Calculations on TiIrO4 [Pmmm] (-1% uniaxial strain parallel to [010]) with PBE yield a longest O–X distance (X = first-shell neighbor) of 2.015 Å and an avg. transverse strain εT of 0.161 %. Calculations on HfZrNbN3 [Imm2] (-1% uniaxial strain along [100]) with PBE yield an electronic density of states near the Fermi level (within about 0.2 eV) of 0.316 states/eV per atom, an elastic strain energy of 1.242 meV/atom and a uniaxial stress σ (positive in tension) of -3.612 GPa. Calculations on HgCd2S2Se [P3m1] with PBE yield a formation energy of -0.47 eV atom⁻¹. Calculations on m-HfO2 with PBEsol yield a computed minimum direct band gap of 4.040 eV. Measurements on it find a smallest direct gap of 5.61 eV (monoclinic, powder, 300 K, diffuse reflectance). Calculations on ordered ZrIn1.5Al1.5 [P-4m2] with PET-OMAD-S (machine-learned potential) yield a lowest zone-center optical phonon frequency (negative if imaginary) of 91.01 cm-1. Calculations on Na3ScF2I4 [I4/mmm] with r2SCAN yield a reciprocal of the direction-averaged inverse hole effective mass of 1.911 m_0. With LDA, we obtain for SnWS2Se2 [P2/m] an electronic density of states near the Fermi level (within about 0.2 eV) of 0.411 states/eV per atom. With PBEsol, we obtain for Mg3Zn2CdS3Se3 [P31m] a formation energy of -1.02 eV atom⁻¹. Calculations on Zn2InAl3O8 [Cm] (+1% uniaxial strain along [100]) with PBEsol+D3(BJ) yield an elastic strain energy of 0.866 meV/atom and a uniaxial stress σ (positive in tension) of 2.656 GPa. Calculations on ScNbCl8 [P2] with PBE+D3(BJ) yield a lowest zone-center optical phonon frequency (negative if imaginary) of 42.81 cm-1. Calculations on KLiMn3O6 [C2] (at p = 8 GPa) with PBEsol yield a max. atomic spin moment ms of 3.384 μB. With HSE06@PBE, we obtain for AlAs a computed minimum direct band gap of 2.553 eV. Experimentally, AlAs (F-43m) has a smallest direct gap of 3.1 eV (0 K, at zone centre).